Computed values

crystal, space group, system, expt., functional, computed band gap [eV]
BaSr2Cu6Ga3, C2/m, -, -, DFT (PBEsol), 0.00
Hf₄ZnCu, P4/mmm, -, -, TM, 0.00
Au2AgZn, P4/mmm, at 16 GPa, -, r2SCAN meta-GGA, 0.00
ordered AlSb₀.₇₅As₀.₂₅, P2₁, -, -, DFT (PBEsol), 0.00
WMo₂STe₃Se₂, Cm, -, -, rev-vdW-DF2, 0.85
ordered ZnSe₀.₂₅Te₀.₇₅, I4̄2m, -, -, HISS+SOC, 2.25
ZnCN2, I-42d, at 6 GPa, ZnCN2 (I-42d) at ambient pressure: band gap 4.32 eV (indirect gap), DFT-LDA, 3.73
ordered Hg₀.₅Cd₀.₅Se, R3m, at the lattice parameters of HgZnSe₂, -, r2SCAN meta-GGA, 0.16